Simulation summary

Task: estimate the HSE06 result for Ge5MoRh4 (P4/mmm, tetragonal).
Answer: cell volume per atom 14.1 Å3/atom

Q: What does HSE06 give for Fr4CdP2 (R-3m, rhombohedral)?
A: The cell volume per atom is 48.1 Å3/atom.

Task: estimate the SevenNet-l3i5 (machine-learned potential) result for PtCo2CuRuAl5 (Cm, monoclinic).
Answer: cell volume per atom 14.1 Å3/atom

Task: estimate the r²SCAN result for α-TiPt.
Answer: cell volume per atom 15.4 Å3/atom
Experiment gives TiPt (Pm-3m) a volume of 16.26 Å³/atom (diffraction).

Q: What does r²SCAN give for Cu2SnBi (P-3m1, trigonal) (P-3m1 order with 50% unlike pairs)?
A: The cell volume per atom is 20.0 Å3/atom.

Task: estimate the rev-vdW-DF2 result for GeTiS2Te2 (P-3m1, trigonal).
Answer: cell volume per atom 22.8 Å3/atom

Q: What does HSE06 give for PbRuO3 (Pnma, orthorhombic) (at 4 GPa) (remark: doubtful: the cell isn't fully relaxed)?
A: The cell volume per atom is 12.0 Å3/atom.

Q: What does r²SCAN give for Tl-2212 (Ba2CaCu2Tl2O8)?
A: The cell volume per atom is 14.8 Å3/atom.
In the lab, it shows a volume of 14.52 Å³/atom (diffraction).

Q: What does r²SCAN give for In3Al2BP6 (P3m1)?
A: The cell volume per atom is 21.6 Å3/atom.

Q: What does LDA give for Fe3GaCd2 (P4/mmm) (remark: doubtful: it relaxed to a cell whose proportions differ from the given one's by over 8%)?
A: The cell volume per atom is 13.5 Å3/atom.

Q: What does BEEF-vdW give for Sr2PdGa3 (Fmmm, orthorhombic)?
A: The cell volume per atom is 26.2 Å3/atom.

Q: What does r²SCAN give for Zn2HgSe3 (P1, triclinic)?
A: The cell volume per atom is 22.5 Å3/atom.